At the r²SCAN level, defect chalcopyrite HgGa2Te4 (space group I-4, no. 82) shows a density of 6.167 g/cm³, a mean distance to the nearest neighbour of 2.670 Å, a lattice constant a of 6.208 Å, a lattice constant c of 11.88 Å and a mean distance from the Te site to its 3 nearest neighbours of 2.711 Å. In the lab, HgGa2Te4 (I-4) shows a density of 6.42 g/cm³ (tetragonal defect chalcopyrite type, directly measured density) and a = 6.025 Å (tetragonal defect chalcopyrite type).
At the PBEsol level, Ba3Mg3In2Ga (space group P-62m) (+3% biaxial strain in the (11-20) plane, other dimensions held) shows a density of states within about 0.2 eV of the Fermi level of 0.908 states/eV per atom, an energy relative to the unstrained cell of 10.88 meV/atom and a mean in-plane stress, positive in tension of 1.759 GPa.
At the r2SCAN+SOC level, Mo4IrRhCu2 (space group P4/mmm, no. 123) (-3% biaxial strain in the (001) plane) shows a density of states within about 0.2 eV of the Fermi level of 0.874 states/eV per atom.
At the PBEsol level, CdZrN2 (space group I41/amd, no. 141) (remark: doubtful: two programs disagree under PBEsol) shows an elastic constant C11 of 335.5 GPa, a Poisson's ratio (Hill average) of 0.300 and a longitudinal speed of sound in a polycrystal of 6.254 km/s.
At the r²SCAN level, CaMgMo2N6 (space group P1, no. 1) (+1% biaxial strain in the (010) plane) (remark: doubtful) shows a hole mass (harmonic mean over directions) of 1.109 m_e.
At the r²SCAN level, Sr3Hg2Sn2 (space group Immm, no. 71) (remark: doubtful: it includes the strain energy of another functional's geometry) shows a formation energy of -0.63 eV/atom.
At the r²SCAN level, LaNiO3 (space group R-3c) shows a lattice constant a of 5.425 Å, a lattice constant c of 13.08 Å, a density of 7.337 g/cm³, a mean distance to the nearest neighbour of 2.034 Å, a shortest distance from O to its first shell of neighbours of 1.923 Å and a longest distance from O to its first shell of neighbours of 1.923 Å. Experiment gives LaNiO3 (R-3c) a = 5.452, c = 13.157 Å (295 K, X-ray powder diffraction) and a density of 7.212 g/cm³ (perovskite, from unit-cell volume).
At the PBEsol level, NaYbO2 (space group R-3m, no. 166) shows a volume of 13.0 Å³/atom.
At the HSE06 level, K2PdZn2Cl8 (space group C2/m, no. 12) (remark: doubtful) shows a hole mass (harmonic mean over directions) of 2.550 m_e.
According to PET-OMAD-S+D3(BJ) (machine-learned potential), GaS (space group P-3m1) has an elastic constant C44 of 18.19 GPa and a Poisson's ratio (Hill average) of 0.240.
At the r2SCAN+rVV10 level, XeF2 (space group I4/mmm, no. 139) (-0.75% uniaxial strain along [001]) shows a calculated smallest direct gap of 3.545 eV.
At the PBEsol level, TiV3Co8 (space group P-4m2, no. 115) shows a volume of 11.2 Å³/atom.
According to r²SCAN, In2GaP3 (space group Immm) has a volume of 19.4 Å³/atom.
According to r2SCAN+rVV10, Ti2Ru2CoCuAl2 (space group P-4m2, no. 115) (P-4m2 order with 100% unlike pairs) has a volume of 13.2 Å³/atom.
At the r2SCAN+rVV10 level, CoPd2NiSi4 (space group Pm, no. 6) (remark: doubtful: it includes the strain energy of another functional's geometry) shows a formation energy of -0.47 eV/atom.
At the HSE06+D3(BJ) level, C7H4Br2Se (space group P21/m, no. 11) shows a calculated band gap of 1.73 eV.
According to LDA, UAu2 (space group Cmmm, no. 65) (+3% biaxial strain in the (001) plane) has a volume of 19.7 Å³/atom. Measurements on unstrained UAu2 (P-3m1) find a volume of 20.30 Å³/atom (diffraction).
According to HSE06+D3, CO2 (space group P42/mnm) (at 2 GPa) has a calculated smallest direct gap of 9.041 eV.
According to PBEsol, Ti8MoWRh6 (space group I4/mmm, no. 139) has a formation energy of -0.62 eV/atom.
According to PBEsol, CoNiIn12 (space group I4/mmm, no. 139) (-1.5% biaxial strain in the (110) plane) has a calculated band gap of 0.00 eV.
According to DSH, Ge2CdO2I2 (space group C2/m) has a calculated band gap of 3.15 eV.
According to r2SCAN+rVV10, CuSiS2Se (space group C2/m, no. 12) (+2.4% biaxial strain in the (001) plane) has a longest distance from Se to its first shell of neighbours of 2.437 Å.
According to r2SCAN+rVV10, Pd3Ni3Ag2AuIn6 (space group R3, no. 146) has a density of states within about 0.4 eV of the Fermi level of 0.470 states/eV per atom.
At the PBEsol level, SiGe7 (space group P-4m2) (at 4.5 GPa) (remark: doubtful: the gap is so narrow that the bands may be inverted) shows a mean electron effective mass of 0.25 m_e.